Calculated properties

GGA-PBEsol run on Hf₂TaC₂N (space group P3̄m1) finished: mean atomic volume = 12 A^3/atom
EAM (force field) run on C15 ZrW₂, +1% biaxial strain in the (110) plane finished: mean atomic volume = 19 A^3/atom; vs experiment: unstrained ZrW2 (Fd-3m): volume 18.51 Å³/atom (diffraction)
LDA run on ordered Cd₀.₅Zn₀.₅S (space group P4̄m2) finished: mean atomic volume = 21 A^3/atom
GGA-PBEsol run on α-GeTe (space group R3m), at 4 GPa finished: mean atomic volume = 24 A^3/atom; vs experiment: GeTe (Fm-3m) at ambient pressure: volume 27.16 Å³/atom (diffraction)
PET-OMAD-S (machine-learned potential) run on LiTaF₆ (space group R3̄) finished: mean atomic volume = 15 A^3/atom
SevenNet-0 (machine-learned potential) run on B1 CaSe finished: mean atomic volume = 27 A^3/atom
GGA-PBEsol run on AuCu3-type ScIn₃ finished: mean atomic volume = 22 A^3/atom; vs experiment: volume 22.18 Å³/atom (diffraction)
LDA run on TiMoC (space group I41md) finished: mean atomic volume = 12 A^3/atom
LDA run on C15 KBi₂ finished: mean atomic volume = 33 A^3/atom
GGA-PBEsol run on Mg₃Sb₂ (space group C2/m) finished: mean atomic volume = 26 A^3/atom; vs experiment: Mg3Sb2 (P-3m1): volume 26.18 Å³/atom (diffraction)
LAK run on diamond-cubic Ge (space group Fd-3m), -0.75% biaxial strain in the (001) plane finished: mean atomic volume = 24 A^3/atom; vs experiment: unstrained Ge (Fd-3m): volume 22.63 Å³/atom (diffraction)
GGA-PBEsol run on TiMo₂ (space group I4/mmm) finished: mean atomic volume = 15 A^3/atom